DFT results

When the hafnium tin selenide Hf2Sn3Se10 (C2/m) (-0.75% biaxial strain in the (001) plane) is calculated with r2SCAN+D3(BJ), the volume per atom is 26 Å³ per atom.
When HgMoF6 (P63/mmc) is calculated with PET-OMat-S (machine-learned potential) (remark: doubtful: it relaxed to a cell whose proportions differ from the given one's by over 8%), the volume per atom is 25 Å³ per atom.
We ran r²SCAN on As4BiLa5 (I4/mmm) (-3% uniaxial strain along [110]) and found that its a-axis length is 4.398 Å, its c-axis length is 31.54 Å, its density is 6.553 g cm⁻³, its ⟨d_NN⟩ is 3.055 Å, its minimum first-shell distance around Bi is 3.056 Å and its longest Bi bond length in the first coordination shell is 3.300 Å.
When TlNO2 (P3121) (-2.4% biaxial strain in the (0001) plane) is calculated with r²SCAN, the reciprocal of the direction-averaged inverse hole effective mass is 1.462 mₑ, the ΔE vs. the undeformed cell is 3.371 meV per atom and the half-trace of the in-plane stress tensor (compression negative) is -1.195 GPa.
We ran r²SCAN on NiAgAs (F-43m) and found that its lowest ω_opt(Γ) (< 0 if imaginary) is 145.1 1/cm.
We ran GGA-PBEsol on intermetallic Nb6Co5Cu (Immm) and found that its volume per atom is 14 Å³ per atom.
When NiSbSn (R-3m) (-1.5% biaxial strain in the (0001) plane) is calculated with PBEsol+DMFT, the max. long-lived d moment (PM state) is 0.052 μ_B, the maximum equal-time d-shell moment is 0.960 μ_B and the mass enhancement m*/m is 1.144.
We ran CHGNet 0.3.0 (machine-learned potential) on the barium titanium oxide BaTi4O9 (Pmmn) and found that its volume per atom is 13 Å³ per atom.
When intermetallic Co5AlCu (I4mm) is calculated with PET-OMat-S (machine-learned potential), the bulk modulus is 171 GPa.
When intermetallic Co5Pd2Ni5 (C2/m) (-2% biaxial strain in the (010) plane) is calculated with EAM (force field), the ΔE vs. the undeformed cell is 5.441 meV per atom and the half-trace of the in-plane stress tensor (compression negative) is -3.909 GPa.
We ran TASK on CaSbTe3 (R-3) (remark: doubtful) and found that its reciprocal of the direction-averaged inverse hole effective mass is 0.414 mₑ.
When Ag4BiCs4Sb3Tl4 (R3m) is calculated with GGA-PBEsol, the volume per atom is 35 Å³ per atom.
We ran GGA-PBEsol on ordered In0.25Al0.75P0.25Sb0.75 (R3m) and found that its theoretical energy band gap is 0.2 eV.
When ordered In0.5Al0.5Ni (P4/mmm) is calculated with TM, the density of states N(E) averaged over approximately E_F ± 0.2 eV is 0.462 states/eV per atom and the mean Fermi velocity ⟨v_F⟩ is 6.205 10⁵ m/s.
As measured, C6H3Cl2NO2 (P21/m) at ambient pressure has a volume of 13.26 Å³/atom (293 K, diffraction). When C6H3Cl2NO2 (P21/m) (at 2 GPa) is calculated with PET-OMat-S+D3(BJ) (machine-learned potential), the volume per atom is 11 Å³ per atom.
We ran LAK on Ba2BiO6Sb (C2/m) and found that its reciprocal of the direction-averaged inverse hole effective mass is 0.790 mₑ.